DFT results

We ran GFN1-xTB (tight binding) on monoclinic ordered WSe1.75Te0.25 (Cm, no. 8) (remark: without LO-TO splitting) and found that its maximum zone-center phonon frequency (no LO-TO splitting) is 308 cm^-1.

When rhombohedral GeSi13 (R3m, no. 160) is calculated with GFN1-xTB (tight binding), the conduction-band effective mass is 0.35 mₑ.

When tetragonal BaSrTa2O6 (P4/mmm, no. 123) (uniaxial strain ε = +0.8% along [100]) is calculated with PET-MAD-S 1.6 (machine-learned potential), the elastic strain energy is 0.889 meV atom⁻¹ and the applied uniaxial stress (σ > 0 for tension) is 2.683 GPa.

When Fe3Co2Pt (P4/mmm) is calculated with optB88-vdW, the net magnetization is 1.95 Bohr magnetons per atom.

We ran r²SCAN+rVV10 on ScBi2FeO6 (R3) (remark: not the ground state; doubtful) and found that its hole eff. mass (directional harmonic avg.) is 1.612 mₑ.

When tetragonal Co3Cu3Sb2 (P-4m2, no. 115) is calculated with BLYP (remark: doubtful: it includes the strain energy of another functional's geometry), the formation energy from the elements is 0.36 eV atom⁻¹.

When cubic K2MgNiF6 (Fm-3m, no. 225) (at a pressure of 5 GPa) is calculated with PBE, the atomic volume is 12.6 Å³ per atom.

We ran r2SCAN on orthorhombic CoNiSi2 (Pmc2_1, no. 26) (ε_biax = +3% in the (010) plane) and found that its calculated band gap E_g is 0.00 eV.

When hexagonal BeLa2Sb2Te (P-6m2, no. 187) (at a pressure of 3 GPa) is calculated with r²SCAN+SOC, the atomic volume is 36.2 Å³ per atom.

When MgCdSe2 (I-42d) is calculated with PBEsol, the lowest Γ-point phonon frequency excluding acoustic modes (imaginary reported as negative) is 48.99 cm^-1 and the relative permittivity ε_r (electronic contribution, averaged over directions) is 5.894.

When tetragonal Fe5B2Si (I4/mcm, no. 140) (uniaxial strain ε = +1.5% along [001]) is calculated with PBE, the average transverse strain is -0.439 %.

When CdSe (wurtzite, P63mc) is measured, the zone-centre TO phonon is 166 cm⁻¹ (single crystal, A1). We ran MACE-MPA-0 (machine-learned potential) on CdSe (Fm-3m) (remark: without LO-TO splitting) and found that its maximum zone-center phonon frequency (no LO-TO splitting) is 76 cm^-1.

We ran MACE-MPA-0 (machine-learned potential) on rhombohedral MgZnGe2O6 (R3, no. 146) and found that its formation energy from the elements is -2.00 eV atom⁻¹.

When W2S3Se (Pmm2) is calculated with LDA, the calculated lowest direct bandgap is 1.292 eV.

In experiments on unstrained TiSi2 (Fddd), the band gap is 0 eV (a metal, no gap). We ran PBE on C54-TiSi2 (uniaxial ε_[100] = +1.5%, ε_⊥ = 0) and found that its calculated band gap E_g is 0.00 eV.

In experiments on HfN (Fm-3m), the formation enthalpy is -88.2 kcal/mol (B1, 298 K). When rock-salt HfN (Fm-3m) is calculated with revPBE, the formation energy from the elements is -1.55 eV atom⁻¹.

When triclinic LaBN2 (P-1, no. 2) (ε_biax = -3% in the (010) plane) is calculated with PBEsol, the hole eff. mass (directional harmonic avg.) is 1.523 mₑ, the elastic strain energy is 18.93 meV atom⁻¹ and the average of the two in-plane principal stresses (tension taken as positive) is -8.260 GPa.

When orthorhombic Sc2ZrAs2Se2 (Pmmm, no. 47) (ε_biax = +1.5% in the (010) plane) is calculated with PBEsol, the lattice parameter a is 5.415 Å, the cell length b is 5.331 Å, the lattice parameter c is 5.446 Å, the volumetric mass density is 5.164 g/cc, the avg. NN distance r_NN is 2.672 Å and the min. Se–1NN distance is 2.666 Å.

We ran PBEsol on Hf3Nb3Al2C4 (P3m1) and found that its N(E) within ~0.4 eV of E_F is 0.329 states/eV per atom.

We ran GFN1-xTB (tight binding) on monoclinic ordered Sn0.2Si0.3Ge0.5 (Cm, no. 8) and found that its atomic volume is 24.8 Å³ per atom.

When orthorhombic TaVN2 (Pmm2, no. 25) (uniaxial strain ε = -3% along [100]) is calculated with PBE, the N(E) within ~0.2 eV of E_F is 0.117 states/eV per atom, the elastic strain energy is 23.12 meV atom⁻¹ and the applied uniaxial stress (σ > 0 for tension) is -25.41 GPa.

Experimentally, BaTiO3 (P4mm) has a smallest direct gap of 3.05 eV (298 K, optical absorption). We ran GW (G0W0@PBE) on orthorhombic perovskite BaTiO3 and found that its calculated lowest direct bandgap is 4.042 eV.

We ran PBE on monoclinic TiCSi2O8 (C2, no. 5) and found that its mean bond length between the Ti site and its 4 nearest neighbours is 1.819 Å.

We ran GFN1-xTB (tight binding) on a 2D sheet of ZrS2 (biaxially strained in plane by -1%) and found that its elastic strain energy is 1.710 meV atom⁻¹ and its mean normal membrane stress (tension positive) is -0.676 N/m.

When tetragonal Hf2Ti2VN5 (I4mm, no. 107) is calculated with PBEsol, the atomic volume is 10.1 Å³ per atom.

When trigonal PbZnSeTe (P3m1, no. 156) is calculated with MACE-MPA-0 (machine-learned potential), the lowest Γ-point phonon frequency excluding acoustic modes (imaginary reported as negative) is 19.88 cm^-1.

We ran r2SCAN on cubic YFeO3 (Pm-3m, no. 221) and found that its net magnetization is 0.75 Bohr magnetons per atom.

When InGa3Te2Se2 (P3m1) (+1% biaxial strain in the (0001) plane) is calculated with PBE+D3(BJ), the calculated band gap E_g is 0.18 eV.

Experimentally, unstrained Pr2CuO4 (I4/mmm) has a = 3.96, c = 12.236 Å (298 K, X-ray powder diffraction). When T′-Pr2CuO4 (I4/mmm) (+2.4% biaxial strain in the (001) plane) is calculated with PBE, the lattice parameter a is 4.066 Å, the lattice parameter c is 11.78 Å, the volumetric mass density is 6.982 g/cc, the avg. NN distance r_NN is 2.225 Å, the min. Cu–1NN distance is 2.033 Å and the maximum first-shell Cu–neighbour separation r_max is 2.033 Å.

We ran r2SCAN on AlB2-type VB2 (P6/mmm, no. 191) (remark: without LO-TO splitting) and found that its maximum zone-center phonon frequency (no LO-TO splitting) is 938 cm^-1.

When Heusler NbRu2Al is calculated with optB88-vdW, the N(E) within ~0.2 eV of E_F is 0.071 states/eV per atom, the shear modulus (VRH average) is 114.5 GPa, the VRH-averaged elastic modulus E is 295.0 GPa, the elastic stiffness constant C11 is 399.2 GPa, the elastic stiffness constant C12 is 148.2 GPa and the elastic stiffness constant C44 is 107.8 GPa.

We ran PBEsol+D3(BJ) on CuPt-type In0.5Al0.5P (ε_biax = -1.5% in the (0001) plane) and found that its atomic volume is 21.8 Å³ per atom.